At the PBE level, ZrMgSb2 (R-3m) (at the lattice parameters of MgZrBi2) shows a density of states within about 0.2 eV of the Fermi level of 0.395 states/eV per atom and a mean Fermi velocity of 4.823 10⁵ m/s.

According to PBEsol, lithium iodide (LiI) (Fm-3m) (at 3 GPa) has a mean electronic relative permittivity of 4.674, a long-wavelength refractive index (mean over directions) of 2.162 and a birefringence (extraordinary less ordinary index) of 0.000. As measured, LiI (Fm-3m) at ambient pressure has an electronic permittivity of 3.8 and a refractive index of 1.955 (at 589 nm, 298 K).

At the PBEsol level, fluorite-type cobalt disilicide (Fm-3m) (+2% (001) biaxial strain) shows a calculated band gap of 0.00 eV.

According to GFN1-xTB (tight binding), B6N5As (R32) (remark: without LO-TO splitting) has a top optical phonon of 1385 cm⁻¹.

At the PBEsol level, ordered In0.8Ga0.2As (R3m) shows a volume of 27.1 Å³ per atom.

According to PBE+D3(BJ), WTaSe4 (Pmmn) (-1% [001] uniaxial strain) has a lattice constant a of 3.361 Å, a lattice constant b of 12.68 Å, a lattice constant c of 5.752 Å, a density of 9.223 g/cm³, a mean distance to the nearest neighbour of 2.549 Å and a shortest distance from Se to its first shell of neighbours of 2.537 Å. Experiment gives unstrained W0.50Ta0.50Se2 (alloy, CdCl2 type, R-3m) a density of 8.999 g/cm³ (powder, X-ray density).

At the PBE level, La2ScTiO6 (P4/mmm) (remark: doubtful) shows a net moment of 0.05 μB per atom.

At the LDA level, Rh2O3(II)-type diindium trioxide shows a volume of 12.2 Å³ per atom. When In2O3 (R-3c) is measured, the volume is 12.61 Å³/atom (diffraction).

At the SevenNet-l3i5 (machine-learned potential) level, GaCuCoSb (Pmc2_1) (+1% (001) biaxial strain) shows an energy relative to the unstrained cell of 0.138 meV/atom and a mean in-plane stress, positive in tension of 0.048 GPa.

At the PBE level, Zn4Cu2AuPt (Pmmm) shows an energy of formation of -0.26 eV per atom.

At the GW (G₀W₀@PBE) level, MgS2 (R-3m) (shear strain of +3% between the [0001] and [1-100] directions) shows a calculated band gap of 2.40 eV.

According to LAK, A15 trivanadium silicide (at 12 GPa) has a density of states within about 0.2 eV of the Fermi level of 1.362 states/eV per atom.